Simulation summary

[PBEsol] CdZnS2 (P-4m2): volume per atom = 21.8 Å3/atom
[LDA] InGaN2 (P3m1), -1% (0001) biaxial strain: volume per atom = 13.0 Å3/atom
[PBE] α-Sn, -2% uniaxial deformation along [111]: volume per atom = 36.9 Å3/atom [observed: unstrained Sn (Fd-3m): volume 34.19 Å³/atom (diffraction)]
[PBE] TaNb (Pm-3m): volume per atom = 18.2 Å3/atom
[PET-OMAD-S (machine-learned potential)] HfMoN2 (P-6m2): volume per atom = 10.5 Å3/atom
[PBE] rock-salt ScS (Fm-3m): volume per atom = 17.7 Å3/atom [observed: volume 17.23 Å³/atom (diffraction)]
[PBEsol] MgZnO2 (P3m1), -0.75% (0001) biaxial strain: volume per atom = 11.8 Å3/atom
[r2SCAN] NaN3 (R-3m), +1% uniaxial strain along [0001]: volume per atom = 14.2 Å3/atom